First-principles data

When VLi2O2 (C2/m) is calculated with rSCAN, the magnetization M is 0.00 μ_B/atom. We ran DFT (PBEsol) on Cu2Ni2Co (I4/mmm) and found that its magnetization M is 0.52 μ_B/atom. When W4Se5S3 (Cm) is calculated with PBE+D3(BJ), the cell volume per atom is 19.0 Å³/atom. We ran WC on a freestanding sheet of Hf3S4Se2 (biaxial in-plane strain ε = +1.5%) (remark: doubtful) and found that its ionization potential is 6.01 eV. We ran HSE06@PBE on ZnMgSe2 (R3m) (biaxial ε∥ = -0.75%, (0001) plane) and found that its calculated energy band gap is 2.80 eV. We ran MACE-MPA-0 (machine-learned potential) on HfIn2MgO6 (P-6m2) and found that its formation energy from the elements is -2.33 eV/atom. When wurtzite gallium(III) nitride (+2% biaxial strain in (0001), no Poisson relaxation) is calculated with DFT-LDA, the calculated energy band gap is 1.67 eV. Measurements on unstrained GaN (2H, P63mc) find a band gap of 3.4 eV. When Ti2WHfO8 (Cmm2) is calculated with DFT (PBEsol), the unit cell dimension a is 6.595 Å, the unit cell dimension b is 6.705 Å, the length of lattice vector c is 6.043 Å, the theoretical density is 7.284 g/cc and the average nearest-neighbor distance is 1.966 Å. We ran DFT (PBE) on TiSi2O6 (C2) (in the SnSi2O6 lattice) and found that its average nearest-neighbor distance is 1.650 Å and its average Ti-site bond length (4 nearest neighbors) is 1.815 Å. We ran DFT (PBE) on TaVCSi (R3m) and found that its cell volume per atom is 13.0 Å³/atom. When a freestanding sheet of GaInSe2 (+2% uniaxial strain along the shortest lattice vector, other dimensions fixed) is calculated with DFT (PBEsol) (remark: without LO-TO splitting), the top zone-centre optical mode is 263 cm⁻¹. When ZnGa (P4/mmm) is calculated with DFT-LDA, the formation energy from the elements is 0.09 eV/atom. When TaNb3C3Si (P3m1) is calculated with DFT-LDA, the density of states N(E) averaged over approximately EF ± 0.4 eV is 0.435 states/eV per atom. When CSi3 (Pmn21) is calculated with GFN1-xTB (tight binding), the cell volume per atom is 16.1 Å³/atom. We ran DFT (PBE) on WZ indium(III) arsenide (remark: doubtful) and found that its G_Hill is 23.00 GPa, its Young's modulus E in the Hill approximation is 59.69 GPa, its elastic stiffness c11 is 81.30 GPa, its elastic stiffness c12 is 39.56 GPa, its elastic stiffness c13 is 25.22 GPa and its elastic stiffness c33 is 99.15 GPa. In the lab, InAs (F-43m) shows a shear modulus of 29.5 GPa (isotropic average of measured elastic constants) and a Young's modulus of 74 GPa. We ran DFT (PBE) on MgHgPb3Te5 (R3m) (external pressure of 4 GPa) and found that its relative change in volume ΔV/V0 is -7.805 %.